[DFT-HSE06] Pb3O4 (P42/mbc), Bi substituting for Pb (6-fold site), 1 in 12 (remark: doubtful): theoretical largest energy gap near the Fermi level = 0.658 eV [experimental value: undoped Pb3O4 (red lead, P42/mbc): band gap = 2.14 eV]
[PET-OMat-S (machine-learned potential)] Pb2CdSe2Te (P-3m1), neutral Cd-on-Pb antisite, 24-atom cell, from the pure elements: defect formation energy = 0.29 eV
[DFT-HSE06] tetragonal Mo5Si3 (I4/mcm), V substituting for Mo (6-fold site), 10% V: mean density of states in a window of roughly ±0.4 eV centred on EF = 0.425 states/eV per atom
[mBEEF] hexagonal HfNbCSn (#186), (10-10) surface, 8.4 Å thick film (remark: doubtful: it includes the strain energy of another functional's geometry): E_surf = 2.30 J/m²
[DFT-HSE06] rhombohedral Ga2Al3N5 (#160), germanium dopant on an aluminum site (Ge_Al) (site 1 of 3), 1 in every 21 substituted: theoretical largest energy gap near the Fermi level = 3.999 eV, theoretical energy gap between occupied and unoccupied states = 0.000 eV [experimental value: Al0.6Ga0.4N (alloy, wurtzite, P63mc): band gap = 4.72 eV (film, 295 K, optical transmission)]
[DFT-PBEsol] monoclinic Ga2AlAsSb2 (#3), tin dopant on an antimony site (Sn_Sb) (site 3 of 3), 1 in every 8 substituted (remark: doubtful): net spin magnetisation per cell = 0.196 Bohr magnetons, largest atomic spin magnetic moment = 0.031 Bohr magnetons
[DFT (LDA)] ScInN2 (P3m1), Ge substituting for Sc (site 1 of 3), 1 in 9 (remark: doubtful): net spin magnetisation per cell = 0.113 Bohr magnetons, largest atomic spin magnetic moment = 0.034 Bohr magnetons
[PBE0-1/3] CdHg3Se3Te (R3m), neutral Te-on-Cd antisite, 32-atom cell: largest atomic spin magnetic moment = 0.001 Bohr magnetons
[DFT-HSE06] ScZrIn (I4mm), (100) surface, 6.6 Å film: WF = 3.32 eV
[DFT-r2SCAN] trigonal SnPb2P2Se6 (#143): hole effective mass (harmonic mean over directions) = 0.286 m₀, polycrystalline shear modulus in the Voigt-Reuss-Hill approximation = 11.47 GPa, Young's modulus (Voigt–Reuss–Hill average) = 30.90 GPa, mixing energy relative to Sn3P2Se6 and Pb3P2Se6 in the P-3 structure = 3.678 meV per atom, Poisson's ratio (Voigt–Reuss–Hill average) = 0.347, longitudinal sound speed in the polycrystalline material = 2.944 km/s
[DFT-r2SCAN] W3Al8, slab cut parallel to the (100) plane, ~13 Å slab cut parallel to {320} of the tetragonal parent structure, with Co occupying the outermost Al sites (remark: doubtful: the cell isn't fully relaxed): WF = 4.30 eV
[DFT-r2SCAN] orthorhombic Mg4LaZn (#51), neutral magnesium vacancy defect (Vac_Mg) (next to 2 La, 8 Mg and 2 Zn), 24-atom host supercell, chemical potentials taken from the elemental phases: defect formation energy = 1.28 eV
[r2SCAN+rVV10] orthorhombic Mn5Fe3 (#65), neutral iron vacancy defect (Vac_Fe) (next to 4 Fe and 8 Mn), supercell size: 32 atoms (remark: doubtful: the result may owe much to the strain of another method's geometry): mean density of states in a window of roughly ±0.4 eV centred on EF = 0.887 states/eV per atom, spin polarization near EF = -16.58 %, net spin magnetisation per cell = 99.16 Bohr magnetons, largest atomic spin magnetic moment = 3.549 Bohr magnetons
[GFN1-xTB (tight binding)] orthorhombic Al4NPAs2 (#25): compression modulus = 71 GPa
[DFT-HSE06] triclinic CaCu11Si (#2), neutral copper vacancy defect (Vac_Cu) (next to 8 Cu and 2 Si), 26-atom host supercell, chemical potentials taken from the elemental phases (remark: doubtful: it includes the strain energy of another functional's geometry): defect formation energy = 0.82 eV
[DFT-PBEsol] monoclinic Sn2GeTe3Se (#8): compression modulus = 35 GPa
[DFT-HSE06] tetragonal MgY5Sc4 (#123), (110) surface, 9.7 Å thick film: WF = 2.80 eV
[HISS] tavorite LiFeSO4F, neutral lithium vacancy defect (Vac_Li), supercell size: 32 atoms: theoretical energy gap between occupied and unoccupied states = 0.932 eV, net spin magnetisation per cell = 1 Bohr magnetons, largest atomic spin magnetic moment = 4.268 Bohr magnetons
[HSE06+D3(BJ)] monoclinic In3SbTe6 (#11), iodine dopant on a tellurium site (I_Te) (site 1 of 6), 1 in every 24 substituted: substitutional energy = -0.05 eV
[DFT-r2SCAN] IrPt3B8 (Fmm2): mean density of states in a window of roughly ±0.4 eV centred on EF = 0.301 states/eV per atom
[r2SCAN+SOC] tetragonal Zr5Te4 (#87), boron dopant on a tellurium site (B_Te), 1 in every 12 substituted: mean density of states in a window of roughly ±0.4 eV centred on EF = 0.679 states/eV per atom
[evGW0@PBEsol] trigonal SrPb2Te3 (#164), neutral tellurium vacancy defect (Vac_Te) (next to 3 Pb and 3 Sr), supercell size: 24 atoms: theoretical largest energy gap near the Fermi level = 1.016 eV, theoretical energy gap between occupied and unoccupied states = 1.016 eV
[r2SCAN+rVV10] monoclinic LaY3Te4O4 (#5) (remark: doubtful: it includes the strain energy of another functional's geometry): E_form = -2.57 eV atom⁻¹
[HSEsol] RhCu4Al5, slab cut parallel to the (110) plane, thickness ≈ 9 Å, indexed as {310} in the underlying cubic cell, Co substituted for the outermost Cu (remark: doubtful): largest atomic spin magnetic moment = 1.804 Bohr magnetons